First-principles data

According to r²SCAN, rhombohedral ordered Zn0.2Hg0.8Te (R3m) has a volume of 34.1 Å³ per atom. At the vdW-DF2 level, trigonal ordered In0.5Al1.5NAs (P3m1) shows a volume of 19.1 Å³ per atom. At the PET-OMat-S (machine-learned potential) level, monoclinic ordered ZnSe0.25S0.5Te0.25 (Cm) (+2.4% uniaxial strain parallel to [100]) shows a volume of 23.5 Å³ per atom. According to HSE06, PtPd2Au (P4/mmm) has a volume of 15.6 Å³ per atom. At the r²SCAN level, HfZrO (P3m1) shows a volume of 15.7 Å³ per atom. According to r²SCAN, monoclinic Zr2GaC (C2/m) has a volume of 16.9 Å³ per atom. According to HSE06, rhombohedral BaPdAgGa (R3m) has a volume of 25.4 Å³ per atom. At the GAM level, tetragonal La2Zn2AsSbO2 (P4mm) ((001) plane strained biaxially by +1.6%) shows a volume of 21.9 Å³ per atom. According to r²SCAN, rhombohedral PdMgF6 (R-3) has a volume of 12.0 Å³ per atom. In experiments on it, the volume is 12.06 Å³/atom (diffraction). At the LDA level, cubic PbS2 (lead(IV) sulfide) (Fd-3m) shows a volume of 24.1 Å³ per atom. At the LAK level, NiLi7 (Fm-3m) shows a volume of 16.7 Å³ per atom. According to r2SCAN+rVV10, trigonal Ta3NbW2C3 (P3m1) has a volume of 13.4 Å³ per atom. According to r2SCAN+rVV10, orthorhombic SrLaAuSTe2 (Cmcm) ((001) plane strained biaxially by -1.6%) has a volume of 28.2 Å³ per atom. According to LDA, tetragonal Be2Hg2ZnS5 (I-4m2) has a volume of 18.7 Å³ per atom. According to PBEsol, tetragonal Cu4TiTe4 (I-42m) has a volume of 22.9 Å³ per atom. At the r²SCAN level, Ga4TiO8 (C2/m) shows a volume of 11.2 Å³ per atom. At the vdW-DF-cx level, orthorhombic Ca2PdNiZn (Imm2) shows a volume of 19.5 Å³ per atom. At the MS-PBEl level, orthorhombic Zr2MgAl (Cmmm) shows a volume of 20.6 Å³ per atom. According to PET-MAD-S 1.6 (machine-learned potential), cubic Fr2AgGaF6 (Fm-3m) ((111) plane strained biaxially by +0.75%) has a volume of 18.3 Å³ per atom. At the r2SCAN+D3(BJ) level, rhombohedral InScO3 (R3c) shows a volume of 12.1 Å³ per atom. According to HSE06, Ca2Pd2Sn (Immm) has a volume of 23.2 Å³ per atom. According to r2SCAN+rVV10, orthorhombic Zr2NiSi2 (Immm) has a volume of 15.8 Å³ per atom. At the GFN1-xTB (tight binding) level, trigonal Ga6P3As2Sb (P3m1) shows a volume of 24.0 Å³ per atom. At the HISS level, cubic BaZn (Pm-3m) shows a volume of 35.3 Å³ per atom.